Simulation summary

Experimentally, Sr2Mn2O5 (Pbam) has an ordered moment of 3.44 μB (for Mn, at 20 K, by neutron diffraction, on a powder).
Q: What does r2SCAN give for Sr2Mn2O5 [Pbam] (under biaxial strain of -1.5% in the (010) plane) (remark: not the ground state)?
A: The largest local magnetic moment (spin contribution) is 3.627 μB, the strain energy is 4.950 meV atom⁻¹ and the mean biaxial stress (tension positive) is -3.937 GPa.

Task: estimate the r2SCAN result for InVCSn [P3m1] (at 1 GPa).
Answer: magnetic moment 0.43 μB/atom

Task: estimate the PW91 result for Ge2Si3C3Sn2 [P3m1] (remark: doubtful: it includes the strain energy of another functional's geometry).
Answer: formation energy 0.40 eV atom⁻¹

Q: What does PBEsol give for ordered In0.5Ga0.25Al0.25P [Cm] ((001) biaxial strain, ε_∥ = -3%, ε_⊥ = 0) (remark: without LO-TO splitting)?
A: The top zone-centre optical mode is 465 1/cm.

In experiments on In0.5Ga0.5Sb (alloy, F-43m), the band gap is 0.43 eV.
Q: What does PBE0 give for CuAu-ordered In0.5Ga0.5Sb (remark: doubtful: the run may have ended in a false, metastable or unconverged electronic or spin state)?
A: The calculated direct band gap is 0.376 eV.

Q: What does SCAN give for Ba2YCu3O8 [P4/mmm] (under biaxial strain of -3% in the (001) plane) (remark: doubtful)?
A: The DOS within ~0.4 eV of E_F is 0.402 states/eV per atom.

Task: estimate the MACE-MPA-0 (machine-learned potential) result for RhCo [Imma].
Answer: G_VRH 118.9 GPa, Hill-averaged Young's modulus 302.7 GPa, highest phonon frequency at q = 0 for the cell used in the calculation 244.4 1/cm, relative energy E_rel (reference: R-3m ordering) -4.580 meV atom⁻¹, isotropic Poisson ratio (VRH) 0.273 and longitudinal acoustic velocity (polycrystalline average) 6.052 km/s

Measurements on Ni (Fm-3m) find a Debye temperature of 375 K (fcc).
Q: What does rev-vdW-DF2 give for nickel [Fm-3m]?
A: The Debye temperature from elastic wave velocities is 492.1 K.